DFT results

## wurtzite AlAs (space group No. 186)
HSEsol results
calculated widest gap near the Fermi level: 2.445 eV
calculated gap between filled and empty levels: 2.445 eV
observed: AlAs (cubic, F-43m): band gap = 2.16 eV (indirect)

## orthorhombic CrO3 (space group No. 40)
PBE0 results
calculated widest gap near the Fermi level: 4.130 eV
calculated gap between filled and empty levels: 4.130 eV
observed: band gap = 2.0 eV

## tetragonal Pb3ZrTi2O9 (space group No. 99)
LDA results
calculated widest gap near the Fermi level: 1.517 eV
calculated gap between filled and empty levels: 1.517 eV

## GeSi7 (space group Pmm2)
PBEsol results
calculated widest gap near the Fermi level: 0.393 eV
calculated gap between filled and empty levels: 0.393 eV

## monoclinic SnC3O8 (space group No. 5), substitutional gallium impurity at the carbon site (site 1 of 2), 1/6 substitution
HSE06@PBE results
calculated widest gap near the Fermi level: 2.291 eV
calculated gap between filled and empty levels: 1.052 eV
net spin moment of the cell: 1 μB
largest spin moment on one atom: 0.223 μB

## tetragonal CuAlSi2N4 (space group No. 82), substitutional zinc impurity at the aluminum site, 1/4 substitution
PBE results
remark: doubtful
calculated widest gap near the Fermi level: 2.149 eV

## monoclinic ordered Sb2S1.5Se1.5 (space group No. 6), neutral selenium-site vacancy (site 2 of 6), simulation box of 40 atoms
HSE06@PBE results
calculated widest gap near the Fermi level: 1.081 eV
calculated gap between filled and empty levels: 1.081 eV
observed: Sb2S1.5Se1.5 (alloy, Pnma): band gap = 1.33 eV (nanostructure, optical absorption)

## monoclinic ScGaAl2N4 (space group No. 6), substitutional oxygen impurity at the nitrogen site (next to 1 Al, 2 Ga and 1 Sc), +1.6% biaxial strain in the (001) plane ({10-10} of the parent hexagonal lattice), 25% O doping
WC results
remark: doubtful: the moment doesn't fit the electron count, so bands are partly filled on this k-mesh
calculated widest gap near the Fermi level: 1.552 eV
calculated gap between filled and empty levels: 0.000 eV

## Zn2PBr (space group P3m1)
r2SCAN0 results
calculated widest gap near the Fermi level: 1.813 eV
calculated gap between filled and empty levels: 1.813 eV

## tetragonal SnSi11 (space group No. 115), substitutional antimony impurity at the tin site, 1/4 substitution
GFN1-xTB (tight binding) results
calculated widest gap near the Fermi level: 0.247 eV
calculated gap between filled and empty levels: 0.000 eV

## 3R-WS2 (space group R3m)
GFN1-xTB (tight binding) results
calculated widest gap near the Fermi level: 1.827 eV
calculated gap between filled and empty levels: 1.827 eV
observed: optical gap = 2.07 eV (3R)

## rhombohedral ordered ZnS0.5Se0.5 (space group No. 160), neutral sulfur-site vacancy, simulation box of 28 atoms
RPBE results
calculated widest gap near the Fermi level: 2.052 eV
calculated gap between filled and empty levels: 2.052 eV